cubic CaZrF$_{6}$ was studied in SevenNet-l3i5 (machine-learned potential), where its average volume per atom equals 20.0 Å³ per atom.

Mo2Zn (space group P-3m1) was studied in PET-MAD-S 1.6 (machine-learned potential), where its average volume per atom equals 15.1 Å³ per atom.

the gold indium antimonide Au$_{3}$In$_{5}$Sb (space group Imm2, #44) was studied in r²SCAN, where its average volume per atom equals 24.2 Å³ per atom.

intermetallic Mg$_{2}$Ga (space group R32, #155) was studied in GGA-PBEsol, where its average volume per atom equals 20.0 Å³ per atom. In experiments on Mg2Ga (P-62c), the volume is 20.15 Å³/atom (diffraction).

Within MACE-MPA-0 (machine-learned potential), intermetallic Zr$_{8}$Cr$_{3}$Pt (space group C222, #21) is found to have an average volume per atom of 20.0 Å³ per atom.

Within HSE, NaCl-type InAs is found to have an average volume per atom of 22.7 Å³ per atom. Experimentally, InAs (F-43m) has a volume of 27.79 Å³/atom (diffraction).

Within PET-OMat-S (machine-learned potential), LiMgCl$_{2}$Br (space group P2$_{1}$/m, #11) is found to have an average volume per atom of 23.3 Å³ per atom.

Within CHGNet 0.3.0 (machine-learned potential), the tantalum vanadium oxide Ta$_{3}$VO$_{10}$ (space group P1, #1) is found to have an average volume per atom of 12.1 Å³ per atom.

Within r²SCAN, MgZnSi$_{2}$Sb$_{2}$As$_{2}$ (space group C2, #5) is found to have an average volume per atom of 25.5 Å³ per atom.

the rubidium calcium hydride RbCaH$_{3}$ (space group Pm-3m, #221) was studied in GGA-PBEsol, where its average volume per atom equals 17.9 Å³ per atom. When it is measured, the volume is 18.80 Å³/atom (diffraction).

Cs$_{4}$F$_{3}$Br (space group Pmmm, #47) was studied in DFT-LDA, where its average volume per atom equals 29.4 Å³ per atom.

the strontium titanium nitride SrTiN$_{2}$ (space group P4/nmm, #129) was studied in HSE, where its average volume per atom equals 14.4 Å³ per atom.

Within GGA-PBEsol, intermetallic Y$_{8}$CuAu$_{5}$Zn$_{2}$ (space group I4/mmm, #139) is found to have an average volume per atom of 22.0 Å³ per atom.

the zirconium silicide ZrSi$_{2}$ (space group P2$_{1}$/m, #11) was studied in mBEEF, where its average volume per atom equals 16.5 Å³ per atom. When ZrSi2 (Cmcm) is measured, the volume is 16.79 Å³/atom (diffraction).

Within r²SCAN+SOC, intermetallic HfRhZn$_{2}$ (space group Cmm2, #35) is found to have an average volume per atom of 15.7 Å³ per atom.

K$_{3}$MgZn$_{2}$As$_{3}$O$_{12}$ (space group C2, #5) was studied in GGA-PBEsol, where its average volume per atom equals 17.3 Å³ per atom.

Within HSE, CsRbI$_{2}$Cl$_{12}$ (space group R-3m, #166) is found to have an average volume per atom of 34.2 Å³ per atom.

the lanthanum cobalt telluride La$_{4}$CoTe$_{2}$ (space group I4/mmm, #139) was studied in PET-OMat-S (machine-learned potential), where its average volume per atom equals 31.0 Å³ per atom.

Within MACE-MPA-0 (machine-learned potential), intermetallic CoAl$_{12}$ (space group Im-3, #204) is found to have an average volume per atom of 15.9 Å³ per atom.

Within PET-MAD-S 1.6 (machine-learned potential), SrTeF6 (space group C2/m) is found to have an average volume per atom of 20.9 Å³ per atom.

Within r²SCAN, KRb2Sn2Cl8 (space group P-1) is found to have an average volume per atom of 40.9 Å³ per atom.

Within r²SCAN, intermetallic Zr$_{2}$TiCo$_{3}$Cu$_{6}$ (space group Fmmm, #69) is found to have an average volume per atom of 12.9 Å³ per atom.

Ca$_{4}$BiTe$_{2}$I (space group I4/mmm, #139) was studied in PET-MAD-S 1.6 (machine-learned potential), where its average volume per atom equals 33.5 Å³ per atom.

intermetallic AuCuAg$_{2}$ (space group P4/mmm, #123) was studied in EAM (force field), where its average volume per atom equals 15.8 Å³ per atom.